1. WBe8Sn3Si4P16 (I-4, no. 82): HSE06 hybrid DFT theoretical band gap 1.01 eV
2. CaFeReO6 (Pc, no. 7): HSE06 hybrid DFT theoretical band gap 2.72 eV
3. MgIn7Si4F24 (P-43m, no. 215): r2SCAN meta-GGA theoretical band gap 1.59 eV
4. cesium trivanadate (CsV3O8) (P2_1/m, no. 11), start: r²SCAN: GW (G0W0 from r2SCAN) theoretical band gap 3.64 eV
5. Ba4VN4 (P-1): HSE06 hybrid DFT theoretical band gap 0.42 eV
6. SrZn2O3 (Immm): an optimally tuned hybrid with spin-orbit coupling theoretical band gap 3.71 eV
7. smirnite (Bi2O2(TeO3)): G0W0 with spin-orbit coupling theoretical band gap 3.74 eV; vs measured: band gap = 3.21 eV
8. K2MgSnS4 (I-4, no. 82): HSE06 hybrid DFT theoretical band gap 3.58 eV
9. Be8Ge8SbAs3P12 (C2, no. 5): r2SCANh theoretical band gap 1.35 eV
10. LaBiOSe2 (P4/nmm): rev-vdW-DF2 theoretical band gap 0.63 eV
11. CaMg7Ga16Te16Se16 (C2, no. 5): HSEsol theoretical band gap 2.42 eV
12. Mg2HgZnS4 (I-42m, no. 121): DD-r2SCANH with spin-orbit coupling theoretical band gap 3.37 eV
13. HgZnS2 (R3m, no. 160): DD-r2SCANH with spin-orbit coupling theoretical band gap 1.58 eV
14. CsNaSe (P4/nmm, no. 129): HSE06 hybrid DFT theoretical band gap 3.00 eV
15. Sn2GeO6 (P42/mnm): HSE06 hybrid DFT theoretical band gap 2.94 eV
16. FeGa2F9 (P-3m1): HSEsol theoretical band gap 5.30 eV
17. trirutile magnesium bismuthate: r2SCAN+rVV10 theoretical band gap 0.13 eV; vs measured: optical gap = 1.61 eV (diffuse reflectance)
18. NaCa2Cl5 (Cmcm, no. 63), start: r²SCAN: GW (G0W0 from r2SCAN) theoretical band gap 8.51 eV
19. MgZnS2 (Pna21): HSE06 hybrid DFT theoretical band gap 4.09 eV
20. TlLa3O6 (Cmc2_1, no. 36): HSE06 hybrid DFT theoretical band gap 3.33 eV
21. Ti4In2CO (P-3m1, no. 164): HSE06 hybrid DFT theoretical band gap 0.00 eV
22. CuAlSnS4 (Imma, no. 74): HSE06 hybrid DFT theoretical band gap 1.45 eV
23. Ge4Se3S (P-1, no. 2): HSE06 hybrid DFT theoretical band gap 1.47 eV; vs measured: GeS0.25Se0.75 (alloy, Pnma): band gap = 1.27 eV (nanostructure, diffuse reflectance)
24. Cd(HF2)2 (Fddd, no. 70): HSE06 hybrid DFT theoretical band gap 7.20 eV